compound & theory & atomic volume [Å^3/atom] & expt. \\
\hline
stannite-type CZTSe & AM05 & 23 & volume 22.93 Å³/atom (diffraction) \\